Formula, Symmetry, experiment, Method, V/N [Å3/atom]
barium tantalum oxide (Ba4Ta2O9), P63/m, volume 17.83 Å³/atom (diffraction), r2SCAN, 17.7